mercuric molybdate (HgMoO4) (space group C2/c)
functional: HISS
V/N: 13.7 A^3/atom
experimental value: volume = 13.58 Å³/atom (diffraction)

ZnLaNi2As2 (space group P-3m1), cell parameters taken from MgLaNi2As2
functional: DFT-r2SCAN
phonon contribution to the basal-plane electrical resistivity at room temperature: 83.64 uOhm cm
phonon resistivity ρph parallel to c at room temperature: 98.01 uOhm cm
electron-phonon coupling strength λ: 0.839
electronic mean free path at room temperature: 2.533 nm

RuRhP (space group F-43m)
functional: DFT-PBEsol
bulk modulus: 263 GPa

NaGaAs (space group C2/m)
functional: rSCAN
V/N: 23.3 A^3/atom

La4In4SeS (space group C2/m)
functional: r²SCAN+rVV10
density of states within about 0.2 eV of the Fermi energy: 0.276 states/eV per atom

HgTaPd (space group P4/nmm)
functional: rMS-RPBEl
density of states within about 0.2 eV of the Fermi energy: 0.426 states/eV per atom

yttrium diselenide (YSe2) (space group C2/m)
functional: DFT-r2SCAN
V/N: 26.6 A^3/atom

Ag3TaTe4 (space group P-43m)
functional: PET-OMat-S (machine-learned potential)
VRH shear modulus G: 6.86 GPa
Hill-averaged Young's modulus: 18.20 GPa
elastic constant C11: 30.75 GPa
elastic constant C12: 10.79 GPa
elastic constant C44: 5.32 GPa
Poisson's ratio νH in the Hill approximation: 0.326

CoPt3Al4 (space group R3), at 4.5 GPa
functional: DFT-PBEsol
lowest optical-branch frequency at the BZ center (negative for an imaginary mode): 102.8 1/cm

RhIn2 (space group I4/mcm)
functional: DFT-r2SCAN
remark: doubtful: the cell's symmetry or starting geometry may have kept it from a lower structure
E_f: -0.41 eV per atom

MgAgNiAl (space group F-43m)
functional: DFT (LDA)
lowest optical-branch frequency at the BZ center (negative for an imaginary mode): 119.8 1/cm

yttrium monoaluminate (YAlO3) (space group Pnma), at 3 GPa
functional: DFT-r2SCAN
unit-cell parameter a: 5.295 Å
lattice parameter b: 7.346 Å
c-axis lattice parameter: 5.160 Å
calculated density: 5.423 g/cm³
mean nearest-neighbour (NN) spacing: 1.963 Å
d_min(Y–first shell): 2.245 Å
experimental value: YAlO3 (Pnma): a = 5.33, b = 7.37, c = 5.18 Å (on the paper's own axes); YAlO3 (perovskite, Pnma) at ambient pressure: density = 5.35 g/cm³ (from unit-cell volume)

RuGa2 (space group P4/mmm)
functional: DFT-HSE06
V/N: 16.7 A^3/atom

SrNiIn3 (space group Fmm2)
functional: HSEsol
calculated bandgap energy: 0.00 eV

β-divanadium pentoxide
functional: SCAN+rVV10
E_f: -2.54 eV per atom
experimental value: V2O5 (Pmmn): formation enthalpy = -373 kcal/mol (298 K)

MgAl2SeSTe2 (space group P1)
functional: HLE17
conduction-band effective mass: 0.31 m_e

NaAu2AlF6 (space group R-3), cell parameters taken from NaAg2AlF6
functional: DFT-r2SCAN
calculated lowest direct band-gap energy E_dir: 1.302 eV

fluorite-type PtSn2 (space group Fm-3m)
functional: PET-OMAD-S (machine-learned potential)
longitudinal sound velocity vl (polycrystalline): 3.230 km s⁻¹
polycrystalline shear wave velocity: 1.156 km s⁻¹
ΘD (elastic): 138.8 K

CdMg3STe3 (space group R3m)
functional: B1WC
calculated lowest direct band-gap energy E_dir: 2.504 eV

HfAgPtZn (space group I-4m2)
functional: DFT-HSE06
density of states within about 0.2 eV of the Fermi energy: 0.440 states/eV per atom
Fermi velocity averaged over the Fermi surface: 6.117 10⁵ m/s
VRH shear modulus G: 27.48 GPa
Hill-averaged Young's modulus: 77.76 GPa
elastic constant C11: 203.5 GPa
elastic constant C12: 108.8 GPa

Sr2Zn2In2CdGa3 (space group C2)
functional: PET-OMat-S (machine-learned potential)
V/N: 24.3 A^3/atom

Ta3MoGeP3 (space group Amm2)
functional: DFT-r2SCAN
E_f: -0.72 eV per atom

Ga7PAs6 (space group I-4m2)
functional: MACE-MPA-0 (machine-learned potential)
lowest optical-branch frequency at the BZ center (negative for an imaginary mode): 47.10 1/cm

Mo2TiTe6 (space group R-3), cell parameters taken from Hf2TiTe6
functional: DFT-HSE06
maximum local spin moment: 2.266 Bohr magnetons